Task: estimate the DFT-HSE06 result for monoclinic Hf6O11S [P21/c].
Answer: calculated Eg^dir 3.28 eV

Task: estimate the DFT-HSE06 result for CuHgBe2InTe5 [C2].
Answer: calculated Eg^dir 1.69 eV, bandgap calculated with spin–orbit coupling (SOC) 1.44 eV, ρ_calc 6.18 g/cc and formation energy ΔEcp relative to the most competing phases 35 meV per atom

Q: What does DFT-HSE06 give for monoclinic Pb3HfO8 [P2]?
A: The calculated Eg^dir is 1.96 eV, the bandgap calculated with spin–orbit coupling (SOC) is 1.86 eV, the ρ_calc is 9.75 g/cc and the formation energy ΔEcp relative to the most competing phases is 28 meV per atom.

Task: estimate the DFT-HSE06 result for K2Pb2Si2O7 [P-3m1].
Answer: calculated Eg^dir 4.44 eV and bandgap calculated with spin–orbit coupling (SOC) 4.19 eV

Task: estimate the DFT-HSE06 result for Cu3SbS3 [P212121].
Answer: calculated Eg^dir 2.18 eV
In the lab, Cu3SbS3 (I-43m) shows a band gap of 1.0 eV (approximate).

Task: estimate the HSE06+D3 result for triclinic W3O7(PO4)F [P1].
Answer: calculated Eg^dir 2.80 eV, bandgap calculated with spin–orbit coupling (SOC) 2.49 eV, ρ_calc 5.91 g/cc and formation energy ΔEcp relative to the most competing phases 52 meV per atom

Task: estimate the DFT-HSE06 result for cubic mercury(II) fluoride (HgF2) [Fm-3m].
Answer: calculated Eg^dir 2.90 eV and bandgap calculated with spin–orbit coupling (SOC) 2.47 eV

Q: What does HSEsol give for monoclinic Ga4As2O9 [P2/m]?
A: The calculated Eg^dir is 4.24 eV, the bandgap calculated with spin–orbit coupling (SOC) is 4.24 eV, the ρ_calc is 5.36 g/cc and the formation energy ΔEcp relative to the most competing phases is 41 meV per atom.

Task: estimate the DFT-HSE06 result for orthorhombic MgSnS3 [Cmc21].
Answer: calculated Eg^dir 2.53 eV and bandgap calculated with spin–orbit coupling (SOC) 2.52 eV

Q: What does DFT-HSE06 give for CaNdAlO4 [P4/nmm] (remark: 4f levels left out)?
A: The calculated Eg^dir is 4.87 eV and the bandgap calculated with spin–orbit coupling (SOC) is 4.46 eV.

Q: What does DFT-HSE06 give for triclinic Li11Ti5O16 [P-1]?
A: The calculated Eg^dir is 1.18 eV.

Task: estimate the DFT-HSE06 result for cubic Na3AgO [Pm-3m].
Answer: calculated Eg^dir 1.17 eV, bandgap calculated with spin–orbit coupling (SOC) 0.49 eV, ρ_calc 3.22 g/cc and formation energy ΔEcp relative to the most competing phases 117 meV per atom

Task: estimate the DFT-HSE06 result for monoclinic SrSnTe2 [Pm].
Answer: calculated Eg^dir 0.99 eV and bandgap calculated with spin–orbit coupling (SOC) 0.77 eV

Task: estimate the DFT-HSE06 result for rhombohedral potassium lanthanum sulfide (KLaS2) [R-3m].
Answer: calculated Eg^dir 3.79 eV

Task: estimate the DFT-HSE06 result for triclinic Na8SrZnW2N8 [P1].
Answer: calculated Eg^dir 2.70 eV, bandgap calculated with spin–orbit coupling (SOC) 2.62 eV, ρ_calc 4.39 g/cc and formation energy ΔEcp relative to the most competing phases 133 meV per atom

Task: estimate the r²SCAN+rVV10 result for herzenbergite (tin(II) sulfide).
Answer: calculated Eg^dir 1.41 eV
Experimentally, it has a smallest direct gap of 1.3 eV (alpha-SnS, orthorhombic Pnma, single crystal, 300 K, spectroscopic ellipsometry).